DFT results

Compound, Symmetry, Case, Method, Volume [Å³ per atom], measured
MgBrI, P3m1, -1.6% uniaxial strain along [11-20], DFT-LDA, 28.3, -
ordered W0.5Mo0.5, R3, +0.5% uniaxial strain along [1-100], EAM (force field), 16.6, -
Fe5Co3, C2/m, -1.2% biaxial strain in the (001) plane, GGA-PBEsol, 10.8, -
Rb3NiF5, P4/mbm, -, PBE+U, 20.3, -
Sn7Ge3Si2, P3m1, -, MACE-MPA-0 (machine-learned potential), 29.7, -
AgZrS2, R3m, -, GGA-PBEsol, 18.7, -
CuCr2O4, Fd-3m, -, PET-OMat-S (machine-learned potential), 10.8, "CuCr2O4 (I41/amd): volume 10.10 Å³/atom (293 K, diffraction)"
TaCrC2, P4/mmm, -, r²SCAN, 10.4, -
NiY2SnS6, P-6m2, -, GGA-PBE, 23.4, -
AlCu, Pm-3m, at 2 GPa, r²SCAN, 12.7, AlCu (C2/m) at ambient pressure: volume 14.03 Å³/atom (diffraction)
ScNiP, F-43m, -, PBEsol+U, 14.4, -
CdHg2Te3, Cm, -, Stillinger-Weber (force field), 33.8, -
KCuO, I4/mmm, -, PBEsol+U, 19.1, volume 19.82 Å³/atom (diffraction)
NiAuIn2, P2/m, +1.5% biaxial strain in the (100) plane, GGA-PBE, 20.8, -
ordered LaW0.5Mo0.5N3, Pmm2, at 2.5 GPa, GGA-PBE, 13.3, -
ordered Si0.5Ge0.5, P63/mmc, -, GGA-PBE, 18.4, -
NbAl3, I4/mmm, -, MACE-MPA-0 (machine-learned potential), 15.7, -
WZ InAs, -, -, SevenNet-0 (machine-learned potential), 29.6, InAs (F-43m): volume 27.79 Å³/atom (diffraction)
LuScTa2O8, P2, -3% uniaxial strain along [001], GGA-PBEsol, 11.8, -
YTaO4, P21, +0.5% biaxial strain in the (010) plane, GGA-PBE, 12.2, unstrained YTaO4 (P2/c): volume 12.22 Å³/atom (diffraction)
Ag3AuCl4, I4/mmm, -, GGA-PBE, 22.3, -
ordered Hg0.5Zn0.5S, R3m, -, MACE-MPA-0 (machine-learned potential), 23.5, -
ordered WGe0.25Si1.75, Amm2, -, MACE-MPA-0 (machine-learned potential), 13.7, -
ordered W0.75Mo0.25O3, P4/mmm, -, PET-OMAD-S (machine-learned potential), 13.7, -
orthorhombic BaTiO3, -, -, DFT-LDA, 12.4, volume 12.87 Å³/atom (diffraction)
InN, -, -, LAK, 16.2, volume 15.39 Å³/atom (diffraction)
LaIrGe3, I4mm, +1% biaxial strain in the (001) plane, GGA-PBEsol, 19.8, -
Pb2TiSnO6, Pmm2, -, r²SCAN, 13.2, -
PdNiGe2, P21/m, +4.5% biaxial strain in the (010) plane, GGA-PBE, 15.5, -
Gd2O3, C2/m, -, MACE-MPA-0 (machine-learned potential), 14.4, Gd2O3 (Ia-3): volume 15.70 Å³/atom (diffraction)
Pb3SSe2, Immm, -, GGA-PBE, 29.1, -
WN, P63/mmc, -, GGA-PBE, 10.2, WN (P-6m2): volume 10.23 Å³/atom (diffraction)